DFT results

1. Al1 B1 N1 Sb1 (P3m1): SevenNet-0 (machine-learned potential) formation energy -0.25 eV per atom
2. CoZnAl (F-43m): PBE bulk modulus 115 GPa
3. Se2 Si1 (Ibam), cell parameters taken from SiS2: PBE+D3(BJ) calculated band gap 1.07 eV; vs experiment: unstrained Se2 Si1 (phase not stated): band gap 2.4 eV
4. PbFCl-type YOCl, biaxially strained by -1.5% in the (001) plane: HSE06@PBE calculated band gap 6.47 eV
5. Bi4FeAl7O18 (P2): PBE+U lattice constant a 7.816 Å, lattice constant b 5.823 Å, lattice constant c 8.300 Å, β of the conventional cell 90.10 °
6. Al1 As4 In4 P1 (Cm), biaxially strained by -1% in the (010) plane: r2SCAN longest distance from As to its first shell of neighbours 2.632 Å, strain normal to the (010) plane 0.676 %
7. LaNi2P2 (I4/mmm), +3.6% shear strain between [110] and [001]: PBE mean distance to the nearest neighbour 2.448 Å, shortest distance from Ni to its first shell of neighbours 2.294 Å, longest distance from Ni to its first shell of neighbours 2.329 Å
8. Al2 Lu1 O6 Sc1 (Fm-3m): PBEsol lowest optical phonon at the zone centre (negative if imaginary) -363.2 cm⁻¹, mean electronic relative permittivity 5.601
9. F1 In1, 2D slab: vdW-DF-cx ionization energy 4.87 eV
10. Co1 Mn1 O3 (R-3), biaxially strained by +1.6% in the (0001) plane: PBEsol (remark: not the ground state) strain normal to the (0001) plane -1.608 %
11. Mg1 Pd2 Ti1 (P4/mmm): PBE (remark: doubtful: the average over energy may be far from the value at the Fermi level itself, and can even change the other way) density of states within about 0.2 eV of the Fermi level 0.984 states/eV per atom
12. wurtzite ZnO (P63mc), -2% uniaxial strain along [11-20]: PBE lattice constant a 3.293 Å, lattice constant c 5.333 Å, density 5.479 g/cm³, mean distance to the nearest neighbour 1.999 Å, shortest distance from Zn to its first shell of neighbours 1.999 Å, longest distance from Zn to its first shell of neighbours 2.007 Å; vs experiment: unstrained ZnO (wurtzite, P63mc): a = 3.249, c = 5.207 Å (300 K), density 5.7 g/cm³ (300 K)
13. Cl1 Li1 Ni1 O6 (P312), biaxially strained by +1% in the (11-20) plane: PBE lattice constant a 4.714 Å, lattice constant c 4.771 Å, density 3.589 g/cm³, mean distance to the nearest neighbour 1.768 Å, shortest distance from Li to its first shell of neighbours 2.214 Å, longest distance from Li to its first shell of neighbours 2.267 Å
14. As1 Ni1 O3 (R-3c): MACE-MPA-0 (machine-learned potential) (remark: not the ground state; doubtful: it relaxed to a cell whose proportions differ from the given one's by over 8%) shear modulus (Hill average) 56.54 GPa, Young's modulus (Hill average) 148.4 GPa, elastic constant C11 243.2 GPa, elastic constant C12 119.0 GPa, elastic constant C13 86.16 GPa, elastic constant C33 158.9 GPa
15. Pd1 Pt2 Te3 (Cmc21), biaxially strained by +1% in the (001) plane: PBE (remark: doubtful) energy relative to the unstrained cell 2.084 meV/atom
16. As2 Ga3 Sb1 (I-4m2): PBEsol bulk modulus 63 GPa
17. Ba3SO6, sheet: PBEsol calculated smallest direct gap 3.119 eV
18. Cd1 Mn1 Se2 (C2/m), biaxially strained by +1% in the (010) plane: PBEsol (remark: doubtful: the gap is so narrow that the bands may be crossed or inverted) calculated band gap 0.12 eV
19. Hf1 W1 (R-3m): PBEsol volume 18.2 Å³ per atom
20. Co7 Mo3 Ti3 (R3m), biaxially strained by -0.75% in the (11-20) plane: PET-OMAD-S (machine-learned potential) energy relative to the unstrained cell 1.776 meV/atom, mean in-plane stress, positive in tension -3.148 GPa
21. In1 Li2 Pt1 (F-43m): PBE density of states within about 0.2 eV of the Fermi level 0.351 states/eV per atom, mean Fermi velocity 8.829 10⁵ m/s
22. ordered Si0.5Ge0.5 (Pmna), biaxially strained by -1% in the (001) plane: GFN1-xTB (tight binding) (remark: without LO-TO splitting) highest zone-center phonon 446 cm⁻¹; vs experiment: Si0.5Ge0.5 (diamond-type random alloy, Fd-3m): highest zone-centre phonon 490 cm⁻¹ (film, 300 K, Raman scattering)
23. Hf1 O8 Si1 Sn1 Zr1 (Pmmm), shear strain of +2.25% between the [010] and [100] directions: HSE06@PBE calculated smallest direct gap 3.649 eV
24. RbVCrO6 (Imma): PET-OMat-S (machine-learned potential) volume 13.5 Å³ per atom